Simulation summary

Within r2SCAN meta-GGA, Cs2TlCl5 (space group I4mm) is found to have a cell volume per atom of 37.0 Å³/atom. When Cs2TlCl5 (Pnma) is measured, the volume is 32.49 Å³/atom (diffraction). L10 NbIr (ε_[001] = +1%, uniaxial) was studied in r2SCAN meta-GGA, where its cell volume per atom equals 15.9 Å³/atom. As measured, unstrained NbIr (P4/mmm) has a volume of 15.66 Å³/atom (diffraction). NbSn (space group P2₁3, No. 198) was studied in optPBE-vdW, where its cell volume per atom equals 20.6 Å³/atom. Within MS-B86bl, Ta₃Pd (space group Pm3̄n, No. 223) is found to have a cell volume per atom of 17.0 Å³/atom. Within PET-MAD-S 1.6 (machine-learned potential), Fr3NaBrCl3 (space group Amm2) is found to have a cell volume per atom of 40.5 Å³/atom. MgCd2Sn3O6 (space group P4mm) was studied in rev-vdW-DF2, where its cell volume per atom equals 17.2 Å³/atom. BaSrHgP₂ (space group Cmc2₁, No. 36) was studied in DFT-LDA, where its cell volume per atom equals 26.8 Å³/atom. CoRh₆Pd (space group P4/mmm, No. 123) was studied in r2SCAN meta-GGA (remark: doubtful), where its cell volume per atom equals 13.6 Å³/atom. NiAgAl₄ (space group P4/mmm, No. 123) was studied in SevenNet-l3i5 (machine-learned potential), where its cell volume per atom equals 17.2 Å³/atom. SrAg₂Te₂ (space group P3̄m1, No. 164) was studied in r²SCAN+D3(BJ), where its cell volume per atom equals 28.7 Å³/atom. Mn₂NiIn₃ (space group P4/mmm, No. 123) ((110) biaxial strain, ε = +1%) was studied in DFT (PBEsol), where its cell volume per atom equals 16.2 Å³/atom. Within MACE-MPA-0 (machine-learned potential), Y₃AlTe₆ (space group R3̄, No. 148) (under an applied pressure of 1 GPa) is found to have a cell volume per atom of 32.3 Å³/atom. Within PET-OMAD-S+D3(BJ) (machine-learned potential), ordered In₀.₁₂₅Ga₀.₈₇₅Se₀.₈₇₅S₀.₁₂₅ (space group P3m1, No. 156) ((0001) biaxial strain, ε = +3%) is found to have a cell volume per atom of 24.1 Å³/atom. CuAgCdGeSe2Te2 (space group P1) was studied in PET-MAD-S 1.6 (machine-learned potential), where its cell volume per atom equals 27.4 Å³/atom. Rb₂Al₂BiAsH₂ (space group Pm, No. 6) (ε_[010] = -1.6%, uniaxial) was studied in HSE06 hybrid DFT, where its cell volume per atom equals 25.9 Å³/atom. B₃Al₅Sb₇As (space group R3m, No. 160) was studied in DFT (PBEsol), where its cell volume per atom equals 24.2 Å³/atom. Within rVV10, TaNbVWTe₈ (space group Cm, No. 8) is found to have a cell volume per atom of 27.3 Å³/atom. Within rev-vdW-DF2, WTa3S7Te (space group Pm) is found to have a cell volume per atom of 20.1 Å³/atom. Within optB88-vdW, C₅H₄N₂O₂ (space group P2₁/m, No. 11) is found to have a cell volume per atom of 9.6 Å³/atom. Experimentally, it has a volume of 10.17 Å³/atom (293 K, diffraction). Within Tersoff (force field), SiGe7 (space group P-4m2) (at 3 GPa) is found to have a cell volume per atom of 21.5 Å³/atom. Within r²SCAN+rVV10, Se (space group P42/mnm) (remark: doubtful: the k-mesh, or the interpolation on it, may be too coarse) is found to have a cell volume per atom of 26.7 Å³/atom. As measured, Se (P21/c) has a volume of 28.47 Å³/atom (173 K, diffraction). ordered Mn₂Ga₀.₅Al₀.₅ (space group Cmmm, No. 65) was studied in SevenNet-l3i5 (machine-learned potential) (remark: doubtful: it relaxed to a cell whose proportions differ from the given one's by over 8%), where its cell volume per atom equals 12.2 Å³/atom. rock salt LaSb (space group Fm3̄m, No. 225) was studied in DFT-LDA, where its cell volume per atom equals 33.0 Å³/atom. When it is measured, the volume is 34.35 Å³/atom (diffraction). Within DFT (PBEsol), MnGaGe (space group P4/nmm, No. 129) ((001) biaxial strain, ε = +3.6%) is found to have a cell volume per atom of 15.1 Å³/atom. La₃NbO₇ (space group Cmcm, No. 63) (ε_[010] = +2.4%, uniaxial) was studied in DFT (PBEsol), where its cell volume per atom equals 14.8 Å³/atom. In experiments on unstrained La3NbO7 (Cmcm), the volume is 15.01 Å³/atom (diffraction). Within r2SCAN meta-GGA, NbCrPt6 (space group P-6m2) is found to have a cell volume per atom of 15.3 Å³/atom. Pb₃STeSe (space group C2/m, No. 12) ((100) biaxial strain, ε = -2.4%) was studied in MACE-MPA-0 (machine-learned potential), where its cell volume per atom equals 30.3 Å³/atom. Pb₄SnSe₂Te₃ (space group Imm2, No. 44) ((010) biaxial strain, ε = +4.5%) was studied in LAK, where its cell volume per atom equals 38.9 Å³/atom. LuGa₂Al₂ (space group I4/mmm, No. 139) ((001) biaxial strain, ε = -1%) was studied in CHGNet 0.3.0 (machine-learned potential), where its cell volume per atom equals 18.7 Å³/atom. Hf3Se4Te2 (space group C2/m) (at 2 GPa) was studied in r²SCAN+D3(BJ), where its cell volume per atom equals 25.7 Å³/atom. alpha-Ga₂O₃ (space group R3̄c, No. 167) was studied in vdW-DF3-opt2, where its cell volume per atom equals 9.8 Å³/atom. Measurements on Ga2O3 (C2/m) find a volume of 10.44 Å³/atom (273 K, diffraction). Sr₃TaN₃ (space group Cmcm, No. 63) was studied in DFT (PBEsol), where its cell volume per atom equals 19.7 Å³/atom.